1. ZrGe (C2/c): PBEsol atomic volume 18.3 A^3/atom
2. PbTi2SnO6 (Amm2), neutral native Sn interstitial, 30-atom supercell, elemental reference states: AM05 (remark: doubtful: it includes the strain energy of another functional's geometry) formation enthalpy 5.22 eV
3. Nb5Pt4Cu (P4/mmm): PBEsol atomic volume 15.6 A^3/atom
4. KNa2P, (110)-oriented slab, film thickness ~8 Å, plane indexed on the ordered lattice: HSE06 electron affinity χ 2.63 eV
5. LaIrSn3 (I4mm): optPBE-vdW DOS within ~0.2 eV of EF 0.356 states/eV per atom
6. KNaTl2Cl8 (I-4): LDA (remark: doubtful: it includes the strain energy of another functional's geometry) ΔE_mix vs. I41/a KTlCl4 and I41/a NaTlCl4 6.860 meV per atom
7. PtAuBi6 (C2/m), neutral Pt vacancy, 32-atom supercell, elemental reference states: PET-OMAD-S (machine-learned potential) formation enthalpy 0.95 eV
8. CdNiC2O6 (R-3), neutral C vacancy, 40-atom cell: revM11 (remark: doubtful: the run may have ended in a false, metastable or unconverged electronic or spin state) calculated widest band gap in the vicinity of the Fermi level 4.642 eV, calculated gap between the highest occupied and lowest unoccupied levels 4.642 eV, net spin magnetisation per cell 8 Bohr magnetons, largest single-site spin moment (m_max) 1.770 Bohr magnetons
9. ceria (CeO2) (Fm-3m), (111) surface, 15.6 Å film: r2SCAN ionization energy 6.57 eV [lab value: CeO2 (Fm-3m): ionisation energy 7.7 eV (film, (111) face, photoelectron spectroscopy)]
10. Lu4Zr3O12 (P-1), Sc replacing Zr (site 2 of 2), site fraction 1/6: PBEsol substitutional energy 2.42 eV
11. CuInSTe (Cc): HSE06 atomic volume 25.7 A^3/atom
12. V2AlN (P6_3/mmc): AM05 (remark: doubtful: it includes the strain energy of another functional's geometry) formation energy from the elements -0.96 eV/atom
13. YScSe2 (P-3m1), (11-20) face, 9.5 Å slab: PET-OMat-S (machine-learned potential) specific surface energy 0.78 J/m2
14. WPd8 (I4/mmm): PET-OMat-S (machine-learned potential) formation energy from the elements -0.14 eV/atom
15. Ba2BiTaO6 (R-3), Sr substituting for Ta, 1 in 4: r2SCANh calculated widest band gap in the vicinity of the Fermi level 1.415 eV, calculated gap between the highest occupied and lowest unoccupied levels 0.544 eV, net spin magnetisation per cell 3 Bohr magnetons, largest single-site spin moment (m_max) 0.310 Bohr magnetons [lab value: Ba2BiTaO6 (R-3): band gap 3.2 eV (film, 40 nm, optical absorption)]
16. Ta2RuFe3 (P6_3/mmc), neutral Ta-on-Ru antisite defect, 36-atom supercell, elemental reference states: r2SCAN+rVV10 (remark: doubtful: it includes the strain energy of another functional's geometry) formation enthalpy 0.29 eV
17. Zr2Pd3Te10 (P-1), neutral Pd-on-Te antisite (site 1 of 5), 30-atom cell, from the pure elements: rVV10 formation enthalpy 0.57 eV
18. ordered Ga0.75Al0.25As (P2_1), neutral native Ga interstitial, 64-atom supercell, elemental reference states: PBEsol (remark: doubtful) formation enthalpy 2.05 eV
19. Pd5Ni2 (I4/mmm), (100) face, 5.4 Å slab: SevenNet-0 (machine-learned potential) specific surface energy 1.52 J/m2
20. MnNi4Ge (C2/m): r2SCAN+rVV10 DOS within ~0.2 eV of EF 0.657 states/eV per atom, degree of spin polarisation around EF -26.24 %, largest single-site spin moment (m_max) 3.542 Bohr magnetons
21. Nb3W2Mo2 (R-3m), (10-11) face, 11.5 Å slab: r2SCAN+SOC work function φ 4.10 eV
22. Cu2HgSiTe3S (Cm): AM05 (remark: doubtful: it includes the strain energy of another functional's geometry) ΔE_mix vs. I-42m Cu2HgSiTe4 and I-42m Cu2HgSiS4 22.92 meV per atom
23. TiRuO4 (P2_1/c): r2SCAN lattice constant a 5.500 Å, lattice constant b 4.617 Å, unit-cell edge length c 5.453 Å, mass density 5.626 g cm⁻³, mean distance to the closest neighbouring atom 1.936 Å, ∠(a, c) of the conventional cell 114.8 degrees
24. Ga2SbS4 (I4/m), (100) face, 7.2 Å slab: PBEsol DOS within ~0.2 eV of EF 0.644 states/eV per atom